Task: estimate the isotropic Eliashberg theory in r2SCAN result for hexagonal neodymium rhodium boride (NdRh3B2) (P6/mmm).
Answer: superconducting temperature by isotropic Eliashberg theory in r2SCAN, with any correction for spin-orbit coupling 4.0 K

Task: estimate the HSE06+D3 result for tetradymite-type Bi2Te2Se (R-3m) (temperature: 300).
Answer: lattice thermal conductivity in its best direction at 300 K by the Boltzmann equation in HSE06 2.92 W/(m K), mean lattice thermal conductivity with one isotope of each element at 300 K by the Boltzmann equation in HSE06 2.45 W/(m K), share of the heat-carrying phonons' scattering that is by four-phonon collisions at 300 K by the Boltzmann equation in HSE06 9.5 %, free path beyond which half of the heat is carried at 300 K by the Boltzmann equation in HSE06 19.9 nm, lattice thermal conductivity along a at 300 K by the Boltzmann equation in HSE06 2.92 W/(m K) and lattice thermal conductivity along b at 300 K by the Boltzmann equation in HSE06 2.92 W/(m K)
Measurements on Bi2Te2Se (R-3m) find a thermal conductivity of 1.35 W/(m K) (in the basal plane, 300 K, less the electrons' part, lattice part).

Task: estimate the derived from AMSET without the carriers' screening of phonons (r2SCAN's bands fitted to HSE06's, with spin-orbit coupling), and from the phonons' Boltzmann equation (r2SCAN+rVV10) result for tetragonal ordered Mg0.8Cd0.2Se (I-4) (temperature: 300).
Answer: peak figure of merit with electrons at 600 K for the lattice scaled from 300 K 0.054

Task: estimate the r2SCAN result for tetragonal barium dioxide.
Answer: energy of formation -2.1 eV/atom
As measured, BaO2 (I4/mmm) has a formation enthalpy of -634.3 kJ/mol (single crystal, 298 K).

Q: What does G0W0 with the Bethe-Salpeter equation (from r2SCAN) give for rhombohedral AlS (aluminium monosulfide) (R3m) (remark: estimated for the indirect exciton, with the direct one at 3.36 eV)?
A: The theoretical optical gap by G0W0 and the Bethe-Salpeter equation is 2.29 eV.

Task: estimate the r2SCANh result for tetragonal In3AgAs2Te2 (P-4m2).
Answer: volume 31 Å³/atom

Task: estimate the r2SCAN result for K2CuNbSe4 (Fddd).
Answer: volume 30 Å³/atom

Q: What does r2SCAN, harmonic give for hexagonal copper antimonide (CuSb) (P63/mmc)?
A: The lowest optical phonon at Γ (negative if imaginary) by r2SCAN is 53 cm⁻¹, the highest phonon at Γ without the LO shift by r2SCAN is 208 cm⁻¹, the lowest phonon among the waves that double the cell (negative if imaginary) by r2SCAN is 48 cm⁻¹, the most imaginary phonon (negative, or 0 if there is none) by r2SCAN is 0 cm⁻¹, the top of the phonon spectrum by r2SCAN is 212 cm⁻¹ and the mean phonon frequency by r2SCAN is 115 cm⁻¹.